HSE06@PBE run on aluminum nitride finished: calculated minimum direct band gap = 5.393 eV; vs expt.: band gap = 6.2 eV (wurtzite, 298 K)
HSE06@PBE run on GaAlAs2, (11-20) film, about 8 Å thick ({110} on the underlying cubic axes), with P for the outermost As finished: calculated minimum direct band gap = 2.138 eV
HSE06@PBE run on (10-10) wurtzite zinc telluride surface, 11.1 Å film finished: calculated minimum direct band gap = 2.561 eV; vs expt.: ZnTe (P63mc): band gap = 2.3 eV (nanostructure, micro-photoluminescence of single nanowires at room temperature)
HSE06@PBE run on (001) α-cristobalite germanium dioxide surface, 9.1 Å film finished: calculated minimum direct band gap = 3.685 eV; vs expt.: bulk GeO2 (rutile, P42/mnm): band gap = 4.68 eV
rSCAN run on Ga3P2Sb (P3m1) (remark: doubtful: the gap is so narrow that the bands may be crossed or inverted) finished: calculated minimum direct band gap = 0.144 eV; vs expt.: Ga3P2Sb (alloy, F-43m): band gap = 1.7 eV (film, spectroscopic ellipsometry)
LDA run on In2PAs (R3m), (11-20) surface, 6.4 Å film finished: calculated minimum direct band gap = 0.817 eV
PBE+D4 run on NaCl-type sodium bromide finished: calculated minimum direct band gap = 4.198 eV; vs expt.: band gap = 7.5 eV (NaCl structure, approximate value)
PBEsol run on YScInN3 (I4mm) finished: calculated minimum direct band gap = 0.586 eV
PBE+D3(BJ) run on (110) zinc-blende cadmium selenide surface (F-43m, cubic), 13.2 Å film finished: calculated minimum direct band gap = 1.112 eV; vs expt.: bulk CdSe (zincblende, F-43m): band gap = 1.7 eV (300 K)
r2SCAN run on (010) B4N3P surface (Cm, monoclinic), 5.5 Å film (remark: doubtful: the cells may differ in a second way, such as a distortion that only some of them made, so their differences needn't come from the stated change) finished: calculated minimum direct band gap = 3.184 eV
PBE+D3(BJ) run on Zn2NCl (R3m), sheet, 1 layer finished: calculated minimum direct band gap = 0.488 eV; vs expt.: bulk Zn2NCl (Pna21): band gap = 3.21 eV
HSE06@PBE run on (11-20) ZnCdSe2 surface (R3m, rhombohedral), 6.2 Å film finished: calculated minimum direct band gap = 2.544 eV; vs expt.: bulk ZnCdSe2 (alloy, F-43m): band gap = 2.1 eV (experimental value quoted from Adachi's 2009 compilation)
HSE06@PBE run on (10-10) InGa5N6 surface (P31m, trigonal), 9.7 Å film finished: calculated minimum direct band gap = 2.654 eV
HSE06@PBE run on CsICl2 (R-3m), (11-20) surface, 12.0 Å film finished: calculated minimum direct band gap = 3.486 eV
rev-vdW-DF2 run on lanthanum yttrium oxide (P3m1, trigonal) finished: calculated minimum direct band gap = 4.384 eV
HSE06 run on BiSbI6 (R3, rhombohedral), nanosheet, 1 layer finished: calculated minimum direct band gap = 3.077 eV